First-principles data

Formula, Symmetry, System, Method, Result, experiment
B3 Re4 V1, I4/mcm, (001) facet, DFT-r2SCAN, work function 5.11 eV, -
chalcopyrite CuAlS2, I-42d, -, r2SCAN+rVV10, volume 18.2 Å³/atom, volume = 18.38 Å³/atom (diffraction)
B36 C1 Dy2 Si9, Cm, -, DFT-r2SCAN, density 3.35 g/cm³; energy above competing phases -40 meV/atom, -
Pt2Te3, R-3c, -, DFT-r2SCAN, formation energy -0.31 eV/atom, -